Computed values

crystal & symmetry & system & functional & remark & maximum zone-center phonon frequency (no LO-TO splitting) [cm^-1] & expt. \\
\hline
TaB & Cmcm & - & r2SCAN & without LO-TO splitting & 602 & - \\
beta-HgS & F-43m & - & PBEsol & without LO-TO splitting & 171 & HgS (F-43m): highest zone-centre phonon 177 cm⁻¹ (film, optical spectra) \\
marcasite-type RuAs2 & Pnnm & -0.75% biaxial strain in the (100) plane & PBEsol & without LO-TO splitting & 310 & - \\
Nb2WCN2 & P-6m2 & - & MACE-MPA-0 (machine-learned potential) & without LO-TO splitting & 567 & - \\
tetragonal RuCuAl$_4$ & I422 & - & PBEsol & without LO-TO splitting & 367 & - \\
C15 LaPt$_2$ & - & - & PET-OMAD-S (machine-learned potential) & without LO-TO splitting & 197 & - \\
ThCr2Si2-type BaPd$_2$As$_2$ & - & - & PBEsol & without LO-TO splitting & 182 & - \\
Pd2CuIn & P-6m2 & - & PET-OMAD-S (machine-learned potential) & without LO-TO splitting & 234 & - \\
tetragonal NaAlSi & P4/nmm & P = 2 GPa & PET-OMAD-S (machine-learned potential) & without LO-TO splitting & 406 & - \\
rhombohedral double perovskite Ba$_2$BiTaO$_6$ & - & - & PBEsol & without LO-TO splitting & 763 & - \\
rock-salt sodium bromide & Fm-3m & - & PBEsol+D3(BJ) & without LO-TO splitting & 159 & NaBr (Fm-3m): highest zone-centre phonon 135 cm⁻¹ (film, far-infrared transmission) \\
TaRhAl2 & P4/mmm & on the lattice of TaRhCo2 & PET-OMat-S (machine-learned potential) & without LO-TO splitting & 452 & - \\
defect chalcopyrite cadmium thiogallate & I-4 & - & PBEsol & without LO-TO splitting & 359 & highest zone-centre phonon 367 cm⁻¹ (infrared reflectivity) \\
trigonal Cs$_2$PtC$_2$ & P-3m1 & - & PBEsol & without LO-TO splitting & 1797 & highest zone-centre phonon 1835 cm⁻¹ (powder, Raman) \\
cubic Cr$_3$Ga & Pm-3n & - & PBEsol & without LO-TO splitting & 325 & - \\
antifluorite potassium sulfide & - & - & PBEsol & without LO-TO splitting & 168 & - \\